We ran revTPSS on KMgAs (#129) and found that its electron effective mass is 0.16 m_0.
When CdCl2-type CdBr2 (R-3m) (at 2 GPa) is calculated with PBE+D3(BJ), the V/N is 27 Å³ per atom.
When zinc-blende GaAs (F-43m) is calculated with SCAN, the V/N is 23 Å³ per atom. In experiments on it, the volume is 22.59 Å³/atom (diffraction).
We ran revPBE on NiAl3 (P-6m2) (remark: doubtful) and found that its avg. Fermi velocity vF is 5.971 10⁵ m/s.
When TiTaNbC₃ (#107) is calculated with MS2 (remark: doubtful: it includes the strain energy of another functional's geometry), the enthalpy of formation is -0.7 eV atom⁻¹.
When LiF is calculated with WC, the electron effective mass is 0.88 m_0.
We ran rSCAN on YSi2 (P6/mmm) (remark: doubtful) and found that its avg. Fermi velocity vF is 7.337 10⁵ m/s.
When AgCuAl (#216) is calculated with EAM (force field), the V/N is 17 Å³ per atom.
When SnHfO₄ (#65) is calculated with HSE06@PBE, the calculated lowest direct bandgap is 4.169 eV.
When hexagonal diamond Si (#194) is calculated with rSCAN, the calculated electronic band gap is 0.6 eV. In the lab, it shows a band gap of 1.2 eV (4-layer polytype, optical transmission).
When HgZnSe2 (R3m) is calculated with PET-OMAD-S (machine-learned potential), the Hill shear modulus is 19.65 GPa, the VRH Young's modulus is 52.66 GPa, the elastic tensor component C11 is 82.82 GPa, the elastic tensor component C12 is 39.01 GPa, the elastic tensor component C13 is 37.94 GPa and the elastic tensor component C33 is 99.68 GPa.
We ran GGA-PBEsol on HGaO₂ (#58) (using the HAlO₂ cell parameters) (remark: doubtful) and found that its hole conductivity effective mass (directional harmonic mean) is 1.423 m_0.
When MoPt₂ (#71) is calculated with LDA, the electronic density of states near the Fermi level (within about 0.2 eV) is 0.582 states/eV per atom and the avg. Fermi velocity vF is 5.574 10⁵ m/s.
When Mo is calculated with PET-OMAD-S (machine-learned potential), the V/N is 15 Å³ per atom. Experimentally, it has a volume of 15.58 Å³/atom (diffraction).
When Al₃Ag (#221) is calculated with GGA-PBEsol (remark: doubtful), the Hill shear modulus is 23.34 GPa, the VRH Young's modulus is 64.53 GPa, the Hill-averaged Poisson ratio is 0.382, the polycrystalline longitudinal elastic wave velocity vl is 5.066 km/s, the polycrystalline transverse sound velocity is 2.211 km/s and the Debye temperature from elastic wave velocities is 292.5 K.
When CaMg2As2 (P-3m1) (at 1 GPa) is calculated with GGA-PBEsol, the volume strain εV is -1.800 %.
We ran PET-OMAD-S (machine-learned potential) on CaPd₂Ge₂ (#139) (remark: without LO-TO splitting) and found that its highest phonon wavenumber at q = 0 (without LO–TO splitting) is 241 cm^-1.
When zinc-blende CdSe (#216) (at 4 GPa) is calculated with GGA-PBEsol, the calculated electronic band gap is 0.6 eV. Experiment gives CdSe (zincblende, F-43m) at ambient pressure a band gap of 1.7 eV (300 K).
When ZnGeN₂ (#166) is calculated with LDA, the Debye temperature from elastic wave velocities is 610.9 K.
When VFeSb (#216) (using the NbFeSb cell parameters) is calculated with LDA, the calculated electronic band gap is 0.3 eV.
We ran LDA on Ga₂NP (#115) and found that its enthalpy of formation is -0.4 eV atom⁻¹.
When fluorite-type PtAl2 (Fm-3m) (at 4.5 GPa) is calculated with EAM (force field) (remark: without LO-TO splitting), the highest phonon wavenumber at q = 0 (without LO–TO splitting) is 265 cm^-1.
We ran MACE-MPA-0 (machine-learned potential) on TaWMoRh (#216) and found that its lowest Γ-point phonon frequency excluding acoustic modes (imaginary reported as negative) is 112.5 cm^-1.
When MgGeN2 (R-3m) is calculated with GGA-PBEsol, the Hill shear modulus is 152.4 GPa, the VRH Young's modulus is 363.8 GPa, the elastic tensor component C11 is 454.2 GPa, the elastic tensor component C12 is 114.2 GPa and the elastic tensor component C13 is 54.00 GPa.
We ran GGA-PBEsol on TaZrC₂ (#115) and found that its room-temperature resistivity is 18 uOhm cm.
We ran GGA-PBEsol on VPd2 (Immm) and found that its bulk modulus B0 is 225 GPa.
When K4I3Cl (Pm-3m) is calculated with GGA-PBE, the average high-frequency dielectric constant is 2.663, the long-wavelength refractive index n∞ averaged over polarisation directions is 1.632 and the optical birefringence (extraordinary minus ordinary) is 0.000.
We ran PBEsol0 on cubic double perovskite Ba₂MgWO₆ and found that its calculated electronic band gap is 5.0 eV.
We ran MACE-MPA-0 (machine-learned potential) on fluorite-type CoSi₂ (#225) (at 10 GPa) (remark: without LO-TO splitting) and found that its highest phonon wavenumber at q = 0 (without LO–TO splitting) is 345 cm^-1.
When hexagonal TaB₂ is calculated with PET-MAD-S 1.6 (machine-learned potential), the V/N is 9 Å³ per atom. Measurements on TaB2 (P6/mmm) find a volume of 8.98 Å³/atom (diffraction).
When BN (F-43m) (-4.5% biaxial strain in the (001) plane) is calculated with PBEsol on HSE06 bands + spin-orbit coupling (remark: doubtful), the hole mobility μ⊥ at 300 K (perpendicular to the strain plane) is 978.7 cm²/Vs. As measured, BN (cubic, F-43m) has a hole mobility of 500 cm²/(V s) (300 K, p-type, acceptor concentration 5e18 cm-3).
When TaNbN2 (P4/mmm) is calculated with vdW-DF-cx (remark: doubtful), the avg. Fermi velocity vF is 8.345 10⁵ m/s.